First-principles data

Task: estimate the MACE-MPA-0 (machine-learned potential) result for Zr2MnIr2CoAl2 (space group P-4m2).
Answer: mean atomic volume 15 Å3/atom

Task: estimate the r2SCAN+D3(BJ) result for Mo3Se6TaTe2 (space group Cm).
Answer: mean atomic volume 22 Å3/atom

Task: estimate the MACE-MPA-0 (machine-learned potential) result for O8Sr3V2 (space group C2/m).
Answer: mean atomic volume 15 Å3/atom
Experimentally, O8Sr3V2 (R-3m) has a volume of 14.10 Å³/atom (diffraction).

Q: What does HSE06 give for ordered Si0.5Ge0.5 (space group P-4m2) (+0.5% biaxial strain in the (100) plane)?
A: The mean atomic volume is 21 Å3/atom.

Q: What does PBEsol give for Co2NiRhW2 (space group C2)?
A: The mean atomic volume is 13 Å3/atom.

Task: estimate the vdW-DF2 result for L12 AlNi3 (+0.8% uniaxial strain along [111]).
Answer: mean atomic volume 12 Å3/atom

Task: estimate the SevenNet-l3i5 (machine-learned potential) result for ordered CaTe0.8Se0.2 (space group C2/m).
Answer: mean atomic volume 31 Å3/atom

Q: What does r2SCAN give for B4Cr2Mn (space group Immm)?
A: The mean atomic volume is 8 Å3/atom.